Simulation summary

Formula; Symmetry; System; measured; Method; Remark; Result
BaSrH₃NO₆; P-6; -; -; PBE+D3; -; volume per atom 12.3 A^3/atom
ordered HgIn₀.₅Ga₁.₅Se₄; C2; -; -; PET-OMat-S (machine-learned potential); -; volume per atom 28.2 A^3/atom
α-quartz silicon(IV) oxide; P3₂21; (0001) surface plane, 5.4 Å thick film; SiO2 (phase not stated): electron affinity = 0.9 eV; HSE06@PBE; -; electron affinity (EA) 4.32 eV
gallium monotelluride; -; isolated sheet; -; r²SCAN; -; ionization potential (IP) 5.55 eV
NaLi5P2; P3m1; (11-20) surface, 8.6 Å film; -; HSE06; -; ionization potential (IP) 3.92 eV
thortveitite-type YPS; -; Ti_Y, 1 in every 8 substituted; -; GGA-PBE; -; substitution energy E_sub 2.96 eV
cadmium mercury zinc telluride (CdHgZnTe₃); Imm2; (010) surface plane, 9.0 Å thick film; -; HSE06@PBE; -; electron affinity (EA) 3.71 eV
intermetallic PdGa₅; I4/mcm; neutral Nᵢ, palladium-rich, 24 atoms/cell; -; RPBE; doubtful: it includes the strain energy of another functional's geometry; E_form 1.73 eV
CdI2-type hafnium(IV) selenide; -; isolated sheet, 3-layer; -; PBE+D3(BJ); -; cleavage energy Ecl 0.46 J/m^2
HfGeSi₄N₈; I-4; neutral Va_Si, 28-atom host supercell, chemical potentials taken from the elemental phases; -; GGA-PBEsol; -; E_form 10.29 eV
rutile germanium(IV) oxide; P4₂/mnm; (101) surface plane, 7.3 Å thick film; -; rigid-ion Morse (force field); -; γ_surf 2.14 J/m^2
cobalt copper silicide (CoCuSi₂); Pmc2₁; -; -; LDA; -; D(E) averaged from about 0.4 eV below to about 0.4 eV above EF 0.315 states/eV per atom
ZrTiSi2; P21/m; (010) surface, 5.6 Å film; -; GGA-PBE; -; D(E) averaged from about 0.2 eV below to about 0.2 eV above EF 0.530 states/eV per atom
tungsten mononitride; P6₃mc; (11-20) surface plane, 7.2 Å thick film; WN (phase not stated): work function = 5 eV; GGA-PBEsol; -; electron work function 4.21 eV
HfSSe; P3m1; isolated sheet, 2-layer; -; PBE+D3(BJ); -; electron affinity (EA) 5.06 eV
W3S4Se2; Cm; -; -; PBE+D3(BJ); -; me* 0.64 m₀
HCdOCl; P6₃mc; (11-20) surface plane, 7.3 Å thick film; -; r²SCAN+rVV10; doubtful: it includes the strain energy of another functional's geometry; γ_surf 0.59 J/m^2
B31 rhodium monogermanide; -; (100) surface plane, 5.7 Å thick film; -; r²SCAN; -; electron work function 4.87 eV
CsKSBr₃I₃; R3m; -; -; PBE0@PBE; -; theoretical band gap 2.23 eV
indium scandium aluminum oxide (InScAl₂O₆); P2₁/c; (001) surface plane, 7.7 Å thick film; -; PBEsol0; -; theoretical band gap 3.52 eV
Al₅GaP₃As₃; P31m; -; -; LDA; -; me* 0.34 m₀
Pt; Fm-3m; -; longitudinal speed of sound = 4.131 km/s (298 K, quasi-isotropic), transverse speed of sound = 1.76 km/s (polycrystal), Debye temperature = 230 K (approximate value); EAM (force field); -; "longitudinal sound velocity vl (polycrystalline) 4.110 km s⁻¹; isotropic aggregate VS 1.699 km s⁻¹; Debye characteristic temperature from elastic data 231.8 K"
In2GaPAs2; P3m1; Si substituting for In (next to 3 As and 1 P), 1 in 8; -; GGA-PBE; -; substitution energy E_sub 0.61 eV
aluminum orthoniobate; Cmc2₁; -; -; r²SCAN; doubtful; hole effective mass (harmonic mean over directions) 1.423 m₀